BLYP run on LaNaOTe (P4/nmm) (remark: doubtful) finished: harmonic mean of the directional hole effective masses = 0.680 m₀
HSE06 run on LiInSe2 (I-42d), on the lattice of LiGaSe2 finished: computed electronic band gap = 2.8 eV [experiment: unstrained LiInSe2 (Pna21): band gap 2.86 eV]
PBEsol run on In (Cmcm) finished: cell volume per atom = 26 Å³/atom [experiment: In (I4/mmm): volume 26.14 Å³/atom (diffraction)]
PBEsol run on Mg4ZnO5 (R-3m) finished: m_e* = 0.36 m₀
r²SCAN+D3(BJ)+SOC run on CuGa2AsS2 (I-4m2) finished: cell volume per atom = 20 Å³/atom
HSE06 run on CaSWO6 (P3) finished: cell volume per atom = 14 Å³/atom
PBEsol run on LiGaGeSeS3 (P1) finished: cell volume per atom = 22 Å³/atom
r2SCAN run on ZnZrO3 (Pnma) finished: cell volume per atom = 11 Å³/atom
HSE06 run on MgZn4Se3Te2 (R3m) finished: lowest ω_opt(Γ) (< 0 if imaginary) = 28.89 1/cm
r2SCAN run on In4GaSb5 (Imm2), +1.2% biaxial strain in the (001) plane finished: unit-cell parameter a = 4.640 Å, cell length b = 23.16 Å, c = 6.379 Å, calculated density = 5.512 g/cm3, average nearest-neighbor distance = 2.778 Å, shortest Sb nearest-neighbour distance = 2.675 Å
PBEsol run on CuAl2Se4 (I-42m) finished: single-crystal elastic constant C33 = 63.64 GPa, single-crystal elastic constant C44 = 26.32 GPa, ν_VRH = 0.301
MACE-MPA-0 (machine-learned potential) run on TaPt5 (C2/m) finished: lowest ω_opt(Γ) (< 0 if imaginary) = 85.68 1/cm
AM05 run on W2AlGaS8 (Cm), +6.75% shear strain between [010] and [100] finished: D(E) averaged from about 0.4 eV below to about 0.4 eV above E_F = 0.195 states/eV per atom, strain energy = 11.77 meV per atom, shearing stress = 3.026 GPa
HSE06 run on VW2MoSi8 (Cmmm) finished: computed electronic band gap = 0.0 eV
PBEsol run on MnCoRuSn (Pmmm) finished: D(E) averaged from about 0.4 eV below to about 0.4 eV above E_F = 0.619 states/eV per atom, degree of spin polarisation around E_F = 49.72 %, maximum zone-centre phonon frequency ω_max of the modelled cell = 291.3 1/cm, maximum local spin moment = 3.295 Bohr magnetons, energy of mixing ΔE_mix (reference states: MnCo2Sn and MnRu2Sn, both in space group P4/mmm) = 40.59 meV per atom
HSE06 run on K2HgF5 (P4/mmm) finished: cell volume per atom = 20 Å³/atom
Stillinger-Weber (force field) run on Zn5STe4 (Imm2) finished: bulk elastic modulus = 69 GPa
Stillinger-Weber (force field) run on Zn3HgS4 (Amm2) finished: maximum zone-centre phonon frequency ω_max of the modelled cell = 566.7 1/cm, energy of mixing ΔE_mix (reference states: ZnS and HgS, both in space group P42/mnm) = 13.11 meV per atom
PBEsol run on ScTiRh (P-62m) finished: D(E) averaged from about 0.2 eV below to about 0.2 eV above E_F = 1.236 states/eV per atom, VRH shear modulus G = 30.08 GPa, E_Hill = 83.68 GPa, single-crystal elastic constant C11 = 169.0 GPa, single-crystal elastic constant C12 = 123.0 GPa, single-crystal elastic constant C13 = 99.32 GPa
PBEsol+D3(BJ) run on Sr2PbO4 (P2_1/m) (remark: doubtful: it includes the strain energy of another functional's geometry) finished: formation enthalpy = -2.0 eV atom⁻¹ [experiment: Sr2PbO4 (Pbam): formation enthalpy -1565 kJ/mol (powder, 298.15 K, isoperibol solution calorimetry in 6M HCl)]
SevenNet-0 (machine-learned potential) run on InGaZnO4 (R3m) finished: cell volume per atom = 12 Å³/atom
rVV10 run on VMoSSe3 (P3m1) finished: formation enthalpy = -0.7 eV atom⁻¹
r²SCAN+D3(BJ) run on B3 BeS finished: computed electronic band gap = 3.6 eV [experiment: band gap 5.5 eV]
vdW-DF-cx run on WMoCuPt (Pmmm) finished: computed electronic band gap = 0.0 eV